formula & symmetry & system & functional & remark & result & experiment \\
\hline
tetradymite-type Bi2Se2Te & - & 2D form, 2-layer slab & r²SCAN+D4 & - & electron affinity 4.71 eV & - \\
ThGe2 (thorium digermanide) & - & (001)-oriented film, approx. thickness 10 Å, Zr instead of the outermost Th & DFT-PBEsol & - & vacuum work function 4.18 eV & - \\
In3GaAlSb5 & R3m, rhombohedral & neutral point defect V_In (site 1 of 3), supercell size: 40 atoms & DFT-PBEsol & - & average outward displacement of the defect's nearest neighbors -0.473 Å; largest atomic shift in the host crystal 0.577 Å & - \\
MgTiO3 (magnesium titanium trioxide) & - & (0001)-oriented film, with a thickness of about 9 Å & LAK & - & E_vac − E_VBM 4.64 eV & - \\
InCu7O4 & P2/m, monoclinic & neutral point defect V_O (3-fold site), pure-element reservoirs, 24-atom supercell & MACE-MPA-0 (machine-learned potential) & - & formation energy 2.18 eV & - \\
zircon lutetium vanadate & - & - & DFT-PBE & - & theoretical largest Eg near the Fermi energy 2.897 eV; theoretical highest occupied to lowest unoccupied eigenvalue gap 2.897 eV & band gap 3.87 eV (luminescence excitation spectra) \\
ZrGeSb & P4/nmm, tetragonal & (100) surface, 9.5-Å-thick slab & WC & doubtful & density of electronic states g(E) within roughly 0.2 eV on either side of the Fermi level 0.575 states/eV per atom & - \\
GaSb & Pa-3 & (001) surface, 3.8 Å film & DFT-PBE & - & theoretical Eg^dir 1.439 eV & bulk GaSb (sphalerite, F-43m): band gap 0.7 eV \\
C (carbon) & - & point defect P_C in a sheet, substitution level 1/32 & DFT-PBE & - & net μ_spin per cell 1 μB & - \\
Be4PdZn & F-43m, cubic & point defect Al_Zn, substitution level 1/4 & DFT (LDA) & - & density of electronic states g(E) within roughly 0.4 eV on either side of the Fermi level 0.135 states/eV per atom & - \\
tetragonal PbTiO3 & P4mm & H substituting for O (next to 1 Ti), 16.7% H & PBE0 & doubtful & net μ_spin per cell 0.036 μB; maximum local spin moment 0.023 μB & - \\
ordered PbS0.8Se0.2 & C2/m, monoclinic & neutral point defect S_i, pure-element reservoirs, 30-atom supercell & DFT-PBEsol & - & formation energy 1.32 eV & - \\
trirutile lithium hexafluorotitanate & - & (001) surface, 4.5-Å-thick slab & r²SCAN+D3(BJ)-ATM & - & E_surf 0.43 J m-2 & - \\
Sn2GeSeTe2 & P3m1, trigonal & (11-20) surface, 6.4-Å-thick slab & HSE06@PBE & - & electron affinity 4.04 eV & - \\
NaMgBO3 & C2/c, monoclinic & point defect Ge_B, 25% Ge-doped & LAK & - & net μ_spin per cell 1 μB; maximum local spin moment 0.271 μB & - \\
SrCu2Sb2 & P4/nmm, tetragonal & neutral point defect V_Sr, pure-element reservoirs, 30-atom supercell & DFT-r2SCAN & - & formation energy 3.57 eV & - \\
Hf2N2S & P-3m1, trigonal & point defect C_N, 8.33% C-doped & DFT-PBE & doubtful: the moment doesn't fit the electron count, so bands are partly filled on this k-mesh & net μ_spin per cell 0.504 μB; maximum local spin moment 0.111 μB & - \\
L10 FeNi & P4/mmm, tetragonal & (110) surface, 8.7-Å-thick slab & MEAM (force field) & - & E_surf 2.09 J m-2 & - \\
Al4Ga2TeSe5 & - & 2D form & DFT-r2SCAN & doubtful & E_vac − E_VBM 6.25 eV & - \\
Ta2NbW3 & Pm & - & r²SCAN+rVV10 & - & density of electronic states g(E) within roughly 0.4 eV on either side of the Fermi level 0.667 states/eV per atom & - \\
ordered Sn0.5Ge0.5O2 & - & (001)-oriented film, film thickness ca. 8 Å, Miller indices {101} in the underlying tetragonal lattice, S substitution at the outermost O positions & DFT-HSE06 & - & E_vac − E_VBM 6.94 eV & - \\
HgZnO2 & P3m1 & P substituting for O (4-fold site), 1 in 18 & WC & doubtful: it includes the strain energy of another functional's geometry & ΔE_sub 3.11 eV & - \\
ordered Mg0.25Zn0.75O & P3m1, trigonal & neutral point defect O_i, supercell size: 32 atoms & DFT (LDA) & - & largest atomic shift in the host crystal 0.849 Å & - \\
GeSn2N4 & R3m, rhombohedral & - & r²SCAN+rVV10 & - & conduction-band effective mass 0.10 m₀ & - \\